Computed values

cesium hexaiodotellurate (Cs2TeI6) [Fm-3m], neutral Te self-interstitial, simulation box of 36 atoms by r2SCAN+D4 → theoretical largest spacing between adjacent energy levels near the Fermi level 1.065 eV, theoretical energy separation between the highest filled and lowest empty states 1.065 eV [lab value: undoped Cs2TeI6 (Fm-3m): optical gap 1.59 eV (UV-vis reflectance)]
orthorhombic beryllium silicon nitride, Si-site Mg, 1 out of 16 by r2SCAN+D3(BJ)-ATM → total spin moment m_s of the cell 2 μB, largest on-site spin moment 0.413 μB